With PET-OMAD-S (machine-learned potential), we obtain for BeMg6Te7 (space group R3) a lowest optical phonon at the zone centre (negative if imaginary) of 48.74 cm⁻¹. Calculations on ordered ZnHf0.5Zr0.5N2 (space group P2/m) with PET-MAD-S 1.6 (machine-learned potential) yield a shear modulus (Hill average) of 82.70 GPa, a Young's modulus (Hill average) of 217.7 GPa, a Poisson's ratio (Hill average) of 0.316, a longitudinal speed of sound in a polycrystal of 6.009 km/s, a transverse speed of sound in a polycrystal of 3.118 km/s and an elastic Debye temperature of 465.2 K. As measured, GaSb (F-43m) has a bulk modulus of 57 GPa. With rev-vdW-DF2, we obtain for GaSb (space group Cmcm) a bulk modulus of 45 GPa. With HISS, we obtain for L10 VRh (+1.12% shear strain between [110] and [001]) a calculated band gap of 0.00 eV. Calculations on In2ZrCl6 (space group P-31m) with vdW-DF-cx yield a lowest optical phonon at the zone centre (negative if imaginary) of -40.69 cm⁻¹. With r2SCAN, we obtain for Sr5LaN4 (space group C2/m) (+1% biaxial strain in the (100) plane, other dimensions held) (remark: doubtful: the average over energy may be far from the value at the Fermi level itself, and can even change the other way) a density of states within about 0.2 eV of the Fermi level of 0.282 states/eV per atom. Calculations on Fe2Co3Ge (space group P-3m1) with SevenNet-l3i5 (machine-learned potential) yield an elastic constant C11 of 262.6 GPa, an elastic constant C12 of 135.7 GPa, an elastic constant C13 of 112.7 GPa, an elastic constant C33 of 305.9 GPa and an elastic constant C44 of 29.53 GPa. Calculations on ScNbN2 (space group P3m1) with BLYP yield a density of states within about 0.4 eV of the Fermi level of 0.285 states/eV per atom. With LDA, we obtain for ZnAl2B6 (space group P6/mmm) (P6/mmm order with 42% unlike pairs) (remark: doubtful: it includes the strain energy of another functional's geometry) an energy relative to the P6/mmm order with 50% unlike pairs of -1.689 meV/atom. With LAK, we obtain for Cs2HfBr5I (space group I4mm) (-1% biaxial strain in the (110) plane) a hole mass (harmonic mean over directions) of 1.029 m_e. Calculations on Pd4Cu3Sn2 (space group C2/m) (-2% biaxial strain in the (100) plane) with r2SCAN+D3(BJ)-ATM yield a density of states within about 0.2 eV of the Fermi level of 0.275 states/eV per atom, an energy relative to the unstrained cell of 9.145 meV/atom and a mean in-plane stress, positive in tension of -4.861 GPa. Calculations on ordered Mg0.5Cd0.5Se (space group R-3m) with WC (remark: doubtful: it includes the strain energy of another functional's geometry) yield an energy relative to the P-6m2 structure of -30.26 meV/atom.